First-principles data

Q: What does rVV10 give for Ag2CdP2S6 (space group C2/c, #15)?
A: The volume is 22.2 Å³/atom.

Q: What does GGA-PBEsol give for vanadium(III) oxide (space group C2/m, #12)?
A: The volume is 9.2 Å³/atom.
As measured, V2O3 (R-3c) has a volume of 9.88 Å³/atom (diffraction).

Task: estimate the PET-MAD-S 1.6 (machine-learned potential) result for In6CPN (space group P-1, #2).
Answer: volume 20.1 Å³/atom

Q: What does PET-OMAD-S (machine-learned potential) give for CsRbNbI6 (space group F-43m)?
A: The volume is 39.6 Å³/atom.

Q: What does MACE-MPA-0 (machine-learned potential) give for Cu2ZnIn2Se5 (space group Cm, #8)?
A: The volume is 25.1 Å³/atom.

Q: What does SevenNet-0 (machine-learned potential) give for W2TiHf2N5 (space group Imm2, #44)?
A: The volume is 10.7 Å³/atom.

Task: estimate the GGA-PBEsol result for LuSc3H4O4Se4 (space group Cm).
Answer: volume 14.3 Å³/atom

Q: What does r2SCAN+rVV10 give for Sn5SSe4 (space group I4/mmm, #139)?
A: The volume is 26.2 Å³/atom.

Task: estimate the PET-OMat-S (machine-learned potential) result for Co2VSi2 (space group I4/mmm, #139).
Answer: volume 12.5 Å³/atom

Q: What does SevenNet-0 (machine-learned potential) give for BaSrNi2Zn2Ge4 (space group C222)?
A: The volume is 19.9 Å³/atom.

Q: What does GGA-PBEsol give for LaSbO4 (space group C2/c)?
A: The volume is 13.8 Å³/atom.

Task: estimate the HSE06 result for PbSnSTe (space group Cm).
Answer: volume 30.1 Å³/atom

Q: What does GGA-PBEsol give for Cd2AlGaAs2S2 (space group Pm, #6)?
A: The volume is 23.5 Å³/atom.

Task: estimate the MEAM (force field) result for Pd4Ni (space group I4/mmm, #139).
Answer: volume 14.1 Å³/atom

Q: What does PET-OMat-S (machine-learned potential) give for tin monoselenide (space group I4/m, #87)?
A: The volume is 35.8 Å³/atom.
As measured, SnSe (Fm-3m) has a volume of 27.27 Å³/atom (diffraction).

Task: estimate the r²SCAN result for Sr2SnP2 (space group Cmc2_1, #36).
Answer: volume 27.7 Å³/atom